DFT results

Na3LiNb4O12 (space group C2), +1.5% biaxial strain in the (001) plane, other dimensions held | HSE06@PBE | computed E_g^dir 5.792 eV
ordered GeS0.5Se0.5 (space group #31) | PBE0@PBE | computed E_g^dir 2.386 eV; vs observed: GeS0.5Se0.5 (alloy, Pnma): smallest direct gap = 1.38 eV (polarised absorption and photoreflectance)
magnesium tin nitride (MgSnN2) (space group #160) | HSE | computed E_g^dir 0.731 eV; vs observed: MgSnN2 (alloy, Fm-3m): band gap = 2.3 eV
Cs4MgAs2Cl12 (space group #166) | GGA-PBEsol | computed E_g^dir 3.122 eV
cubic SrTiO3 (space group Pm-3m) | PBE0 | computed E_g^dir 4.452 eV; vs observed: smallest direct gap = 3.85 eV (spectroscopic ellipsometry at room temperature)
ordered Mg0.25Hg0.75Se (space group #6) | r2SCANh | computed E_g^dir 0.648 eV
ordered Ga0.125Al0.875P (space group #160), +2% (11-20) biaxial strain | DFT-LDA | computed E_g^dir 1.824 eV
ordered Mg0.5Cd0.5Se (space group #156) | HSE | computed E_g^dir 2.266 eV
yttrium aluminum nitride (YAl2N3) (space group #164) | HSE03 | computed E_g^dir 2.323 eV
gallium aluminum phosphide (GaAl2P3) (space group #156) | DFT-LDA | computed E_g^dir 2.035 eV
zirconium oxide (ZrO2) (space group #136), at the lattice parameters of TiO2 | HSE | computed E_g^dir 5.689 eV; vs observed: unstrained ZrO2 (monoclinic, P21/c): smallest direct gap = 5.3 eV (electron energy loss spectroscopy)
CsI (space group Fm-3m), +3% biaxial strain in the (111) plane | GW (G₀W₀@PBE) | computed E_g^dir 5.887 eV; vs observed: unstrained CsI (Pm-3m): band gap = 6.2 eV